Task: estimate the BLYP result for Mn3FeNi2 (space group No. 123) (-3% biaxial strain in the (110) plane) (remark: doubtful: the cells may be in different spin or electronic states, so their differences needn't come from the stated change).
Answer: net moment 1.96 μB per atom

Task: estimate the GGA-PBEsol result for Ba3SrZn4O8 (space group Pm).
Answer: static permittivity 18.6

Task: estimate the r²SCAN result for CuSnAsSe (space group No. 160) (on the lattice of CuGeAsSe).
Answer: lowest optical phonon at the zone centre (negative if imaginary) 29.28 cm⁻¹

Task: estimate the HSE06+D3 result for BrCl (space group Cmcm) (+1% biaxial strain in the (100) plane) (remark: without LO-TO splitting).
Answer: top optical phonon 298 cm⁻¹

Q: What does GGA-PBEsol give for ordered MgTe0.25Se0.75 (space group No. 221) (+1% biaxial strain in the (111) plane) (remark: without LO-TO splitting)?
A: The top optical phonon is 269 cm⁻¹.

Q: What does GGA-PBEsol give for KNa2CdH5 (space group Immm) (on the lattice of KNa2MgH5)?
A: The lowest optical phonon at the zone centre (negative if imaginary) is 70.23 cm⁻¹, the mean electronic relative permittivity is 4.372 and the long-wavelength refractive index (mean over directions) is 2.091.

Q: What does WC give for Ni2AuIn2 (space group No. 156)?
A: The energy of formation is -0.16 eV per atom.

Q: What does vdW-DF-C09 give for Pd2AuAl3 (space group P4/mmm)?
A: The energy of formation is -0.71 eV per atom.

Task: estimate the GGA-PBEsol result for Cu2HgPbSSe3 (space group No. 8) (on the lattice of Cu2HgGeSSe3).
Answer: density of states within about 0.2 eV of the Fermi level 0.188 states/eV per atom

Task: estimate the GGA-PBEsol result for TiIrSi (space group No. 62).
Answer: calculated band gap 0.00 eV

Task: estimate the r2SCAN-L result for PtNiCu6 (space group P4/mmm).
Answer: density of states within about 0.2 eV of the Fermi level 0.515 states/eV per atom

Q: What does GFN1-xTB (tight binding) give for ZrTiSe2S4 (space group No. 6) (remark: doubtful: it relaxed to a cell whose proportions differ from the given one's by over 8%)?
A: The volume is 18.0 Å³ per atom.

Task: estimate the r²SCAN result for Ca3MgO4 (space group No. 65) (+1.6% uniaxial strain along [001]) (remark: without LO-TO splitting).
Answer: top optical phonon 532 cm⁻¹

Task: estimate the PET-OMat-S (machine-learned potential) result for Ca3MgCuAg (space group No. 139).
Answer: energy of formation -0.13 eV per atom

Q: What does GGA-PBEsol give for MgHfSiO5 (space group Cc) (on the lattice of MgTiSiO5)?
A: The calculated band gap is 4.52 eV.

Task: estimate the AM05 result for V4WRu (space group Cmmm) (-2% biaxial strain in the (001) plane).
Answer: density of states within about 0.2 eV of the Fermi level 0.496 states/eV per atom

Task: estimate the GGA-PBEsol result for zinc aluminate spinel (space group No. 227) (-2% biaxial strain in the (110) plane).
Answer: volume 9.2 Å³ per atom
As measured, unstrained ZnAl2O4 (Fd-3m) has a volume of 9.44 Å³/atom (diffraction).

Q: What does r2SCAN+SOC give for TaNbGe (space group I4mm)?
A: The density of states within about 0.2 eV of the Fermi level is 0.460 states/eV per atom and the mean Fermi velocity is 4.984 10⁵ m/s.

Q: What does LDA+SOC give for BaRhGeSi2 (space group No. 107)?
A: The energy of formation is -0.65 eV per atom.

Q: What does GGA-PBEsol give for NaCuC2 (space group P4/mmm) (remark: doubtful)?
A: The static permittivity is 6.9.

Q: What does HSE06+D3(BJ) give for Zr3S5Te (space group No. 156)?
A: The bulk modulus is 43 GPa.

Q: What does r2SCAN-L give for Mg2Ir2Al (space group No. 71)?
A: The density of states within about 0.2 eV of the Fermi level is 0.386 states/eV per atom.

Task: estimate the r²SCAN result for CdZn3Se3Te (space group Cm).
Answer: mean distance from Zn to its 4 nearest neighbours 2.521 Å

Task: estimate the GGA-PBEsol result for ilmenite cadmium metastannate (space group No. 148) (+0.75% uniaxial strain along [11-20]) (remark: doubtful).
Answer: mean electronic relative permittivity 5.022 and long-wavelength refractive index (mean over directions) 2.241